Computed values

## SiPb (I-4m2)
r2SCAN meta-GGA results
volume: 24.2 Å3/atom

## hollandite-type RbRu4O8, +3.6% (001) biaxial strain
DFT (PBEsol) results
volume: 12.4 Å3/atom

## rocksalt TiN (Fm-3m), uniaxial strain ε = +0.5% along [001]
DFT-LDA results
volume: 9.1 Å3/atom
experiment: unstrained TiN (Fm-3m): volume = 9.49 Å³/atom (diffraction)

## In3BN4 (Pm)
PBE0@PBE results
computed minimum direct energy gap: 1.666 eV

## H3ScO3 (P21/c)
PBE+D3(BJ) results
crystal density: 2.527 g/cc
mean distance to the closest neighbouring atom: 1.150 Å
a: 4.816 Å
unit cell dimension b: 9.621 Å
c-axis length: 5.532 Å
cell angle beta (conventional cell): 100.2 °
experiment: H3ScO3 (Im-3): density = 2.65 g/cm³

## Cr2SbP2 (P63/mmc)
DFT-LDA results
remark: doubtful: it includes the strain energy of another functional's geometry
formation energy: 0.02 eV/atom

## Ir3Pt (Pm-3m)
r2SCAN meta-GGA results
remark: doubtful
⟨v_F⟩: 4.719 10⁵ m/s

## MgMn5O7F (R3m)
PBE+U results
formation energy: -2.27 eV/atom

## Cd3SeTe2 (P63mc)
PET-OMAD-S+D3(BJ) (machine-learned potential) results
total energy with respect to the P3m1 configuration with 33% unlike-atom pairs: 0.133 meV per atom

## LaTaO4 (C2/c)
DFT (PBE) results
crystal density: 7.534 g/cc
mean distance to the closest neighbouring atom: 1.992 Å
a: 7.303 Å
unit cell dimension b: 11.59 Å
c-axis length: 5.197 Å
cell angle beta (conventional cell): 129.7 °

## NaCl-type CaSe
GW (G₀W₀@LDA) results
computed band gap E_g: 3.35 eV
experiment: band gap = 3.85 eV (NaCl structure, 2 K, indirect, X-Gamma)

## Pb2CdSe3 (P-3m1)
r2SCAN meta-GGA results
K_0: 59 GPa